HfLu2N3 in P-3m1, No. 164; DFT-PBEsol; cell volume per atom: 12.3 Å3/atom
AgMg2Y in F-43m, No. 216; DFT-r2SCAN; cell volume per atom: 22.2 Å3/atom
Ge6STe5 in P-3m1, No. 164; DFT-PBEsol; cell volume per atom: 24.6 Å3/atom
Ca3Mg in Pm-3m, No. 221; PBEsol+D3(BJ); cell volume per atom: 33.3 Å3/atom
C3Lu2N6 in C2/m, No. 12; WC; cell volume per atom: 11.9 Å3/atom; vs expt.: C3Lu2N6 (R32): volume 15.16 Å³/atom (293 K, diffraction)
ZrAuIn in F-43m, -1.5% biaxial strain in the (111) plane; DFT-PBEsol; cell volume per atom: 21.6 Å3/atom
PdRuY2Zn in Imm2, No. 44; r2SCAN+rVV10; cell volume per atom: 19.9 Å3/atom
MoS2Se2Ti in P-6m2, No. 187; rVV10; cell volume per atom: 20.4 Å3/atom
CsO3RbSn2 in R-3m, No. 166, pressurized to 4.5 GPa; r2SCAN+rVV10; cell volume per atom: 21.5 Å3/atom
ordered CdS0.25Te0.75 in I-42m, No. 121; Stillinger-Weber (force field); cell volume per atom: 31.5 Å3/atom
Al6CoPt4Rh in I4/mmm, No. 139; DFT-PBEsol; cell volume per atom: 13.7 Å3/atom
Sc2AlN3 in Immm, +2.4% uniaxial strain along [010]; DFT-HSE06; cell volume per atom: 10.5 Å3/atom
In4N2PSb in Pm, No. 6; vdW-DF3-opt1; cell volume per atom: 21.5 Å3/atom
Cu2S3Sn in Cc, No. 9, under uniaxial strain of +1% in the [001] direction; N12; cell volume per atom: 19.7 Å3/atom; vs expt.: unstrained Cu2S3Sn (Cc): volume 20.11 Å³/atom (diffraction)
GeNi5 in Cmmm, No. 65; DFT-HSE06 (remark: doubtful); cell volume per atom: 11.3 Å3/atom
L12-ordered Fe3Pt, under biaxial strain of +1.2% in the (110) plane; r2SCAN+rVV10; cell volume per atom: 12.9 Å3/atom; vs expt.: unstrained Fe3Pt (Pm-3m): volume 12.97 Å³/atom (diffraction)
CoErZn in Imma, No. 74; DFT-PBEsol; cell volume per atom: 15.7 Å3/atom
At3Lu in Cmcm, No. 63; rVV10; cell volume per atom: 41.5 Å3/atom
AlHfS in P4/nmm, No. 129; PET-OMAD-S (machine-learned potential); cell volume per atom: 17.3 Å3/atom
NiAu2CuSn2 in Immm, at 16 GPa; rev-vdW-DF2; cell volume per atom: 16.0 Å3/atom
clausthalite (PbSe); B3LYP; cell volume per atom: 31.2 Å3/atom; vs expt.: volume 28.45 Å³/atom (120 K, diffraction)
Ca6OSn2 in Fm-3m, No. 225; DFT-PBEsol; cell volume per atom: 25.7 Å3/atom
AgAsGa2Se2 in I-4m2, No. 119; DFT (LDA); cell volume per atom: 23.2 Å3/atom
AgInSe2 in R-3m, No. 166, under biaxial strain of +1.5% in the (11-20) plane; DFT-r2SCAN; cell volume per atom: 23.0 Å3/atom; vs expt.: unstrained AgInSe2 (I-42d): volume 27.00 Å³/atom (diffraction)
CuIn2PSe2 in I-4m2, at 2 GPa; PET-OMAD-S (machine-learned potential); cell volume per atom: 23.8 Å3/atom
AuIr3 in R-3m, No. 166, under biaxial strain of -1% in the (0001) plane; DFT-r2SCAN; cell volume per atom: 14.8 Å3/atom
CdPdRhZn in F-43m, No. 216; DFT-r2SCAN; cell volume per atom: 15.1 Å3/atom
Br6GeSr in Fm-3m, No. 225; DFT-PBEsol; cell volume per atom: 40.7 Å3/atom
Cd3Zr in P4/mmm, No. 123; DFT-PBEsol; cell volume per atom: 20.4 Å3/atom; vs expt.: volume 20.99 Å³/atom (diffraction)
IrNbPb in F-43m, No. 216; DFT-PBEsol; cell volume per atom: 20.3 Å3/atom
AlGaIn2S4 in I-42m, No. 121; PET-MAD-S 1.6 (machine-learned potential); cell volume per atom: 23.1 Å3/atom
Ga2Mg3O6 in R3m, No. 160, under biaxial strain of -0.8% in the (0001) plane; DFT-r2SCAN; cell volume per atom: 10.9 Å3/atom